Calculated properties

crystal  space group  system  functional  remark  result  experimental value
indium gallium sulfide (InGaS3)  P6_1, no. 169  -3% uniaxial strain along [0001]  HSE06  -  lattice constant a 6.851 Å; lattice constant c 17.59 Å; density 3.912 g/cm³; mean distance to the nearest neighbour 2.313 Å; shortest distance from Ga to its first shell of neighbours 2.254 Å; longest distance from Ga to its first shell of neighbours 2.302 Å  unstrained InGaS3 (P61): a = 6.631, c = 17.929 Å (single crystal, 100 K, single-crystal X-ray diffraction)
MgSn3 intermetallic  Pm-3m, no. 221  on the lattice of LaSn3  MACE-MPA-0 (machine-learned potential)  -  lowest optical phonon at the zone centre (negative if imaginary) 19.39 cm⁻¹  -
Ag2AsBiCs4  Amm2, no. 38  -  HSE06  -  volume 42 Å³ per atom  -
barium scandium niobium oxide (Ba2ScNbO6)  Amm2, no. 38  -4.5% biaxial strain in the (010) plane  PET-OMat-S (machine-learned potential)  -  volume 14 Å³ per atom  -
Sr2CuAuIn4 intermetallic  Amm2, no. 38  -  vdW-DF-cx  -  calculated band gap 0.0 eV  -
hafnium monosilicide (HfSi)  F-43m, no. 216  -  r2SCAN  -  formation energy 0.5 eV per atom  HfSi (Pnma): formation enthalpy = -142 kJ/mol (298 K)
Cd3MgS2Te2  Pmm2, no. 25  +1.6% biaxial strain in the (100) plane  PBEsol  -  volume 29 Å³ per atom  -
CsCl-type cesium bromide  Pm-3m, no. 221  -2.4% biaxial strain in the (110) plane, other dimensions held  r2SCAN  -  energy relative to the unstrained cell 6.542 meV/atom; mean in-plane stress, positive in tension -1.071 GPa  -
strontium silver fluoride (SrAg6F8)  R-3, no. 148  -  LAK  doubtful: it includes the strain energy of another functional's geometry  formation energy -1.9 eV per atom  -
ZnNi5 intermetallic  Cmmm, no. 65  -  PBEsol  -  volume 11 Å³ per atom  -
Ag2PbMo2O8  R-3m  -  MACE-MPA-0 (machine-learned potential)  without LO-TO splitting  highest zone-center phonon 858 cm⁻¹  -
SrGa2  P6/mmm  +4.5% uniaxial strain along [1-100]  MACE-MPA-0 (machine-learned potential)  -  energy relative to the unstrained cell 13.34 meV/atom; uniaxial stress, positive in tension 3.415 GPa  -
vacancy-ordered double perovskite Br6Rb2Se  -  -2.4% uniaxial strain along [111]  PBEsol  -  volume 31 Å³ per atom  -
URhSb  F-43m  -  MACE-MPA-0 (machine-learned potential)  -  longitudinal speed of sound in a polycrystal 4.159 km/s; transverse speed of sound in a polycrystal 2.056 km/s; elastic Debye temperature 241.9 K  -
Sr2AlNbO6  P4/mmm  P4/mmm order with 33% unlike pairs  GAM  -  volume 12 Å³ per atom  -
GeO4Sn  P2_1/c, no. 14  -  r2SCAN  -  electron effective mass 0.23 electron masses  -